According to GGA-PBE, K3NaW2O6 (P-3) (remark: doubtful: it includes the strain energy of another functional's geometry) has a heat of formation of -1.84 eV/atom.

At the GGA-PBE level, trigonal TiMoAlC (P-3m1) shows an average DOS within approximately ±0.2 eV of the Fermi level of 0.305 states/eV per atom.

At the PBE+D3(BJ) level, beta-NaFeO2-type MgSiN$_2$ (under biaxial strain of +2.4% in the (010) plane) shows an E$_{strained}$ − E$_{unstrained}$ of 10.68 meV per atom and a mean biaxial stress (tension positive) of 6.976 GPa.

According to Stillinger-Weber (force field), trigonal Zn$_2$SSe (P3m1) (+1.5% [11-20] uniaxial strain) has an E$_{strained}$ − E$_{unstrained}$ of 1.263 meV per atom and a uniaxial stress (+ tensile, − compressive) of 1.282 GPa.

According to GGA-PBEsol, tetragonal CaLiBi (P4/nmm) (remark: doubtful) has an electron effective mass of 0.95 m_e.

According to PBE+D2, monoclinic TiMoH (Cm) has an average DOS within approximately ±0.2 eV of the Fermi level of 0.748 states/eV per atom and a mean magnitude of the group velocity on the Fermi surface of 3.429 10⁵ m/s.

At the r2SCAN+D3(BJ) level, trigonal TiSSe (P-3m1) shows an elastic stiffness coefficient c$_{33}$ of 45.85 GPa, an elastic stiffness coefficient c$_{44}$ of 15.12 GPa and a Poisson's ratio (Voigt–Reuss–Hill average) of 0.212.

At the DFT-LDA level, SiO2 (P1) (-1% biaxial strain in the (001) plane) (remark: doubtful) shows a directionally averaged hole effective mass (harmonic mean) of 4.848 m_e.

According to DFT-LDA, tetragonal Ni$_9$GaAl$_2$ (P4/mmm) (+3% [100] uniaxial strain) has a volume per atom of 10.7 Å3/atom.

At the HSE06@PBE level, tetragonal MgSnN$_2$ (I-42d) shows a theoretical lowest direct band-gap energy E$_{dir}$ of 2.119 eV. In experiments on MgSnN2 (alloy, Fm-3m), the band gap is 2.3 eV.

At the GGA-PBEsol level, CdZnGeO4 (Pmma) shows an electron effective mass of 0.15 m_e.

At the HSE06@PBE level, 3R-WS2 (R3m) (at 3 GPa) shows a theoretical lowest direct band-gap energy E$_{dir}$ of 2.539 eV. Experimentally, WS2 (3R, R3m) at ambient pressure has a smallest direct gap of 2.06 eV (77 K, A exciton transition energy, exciton binding not added).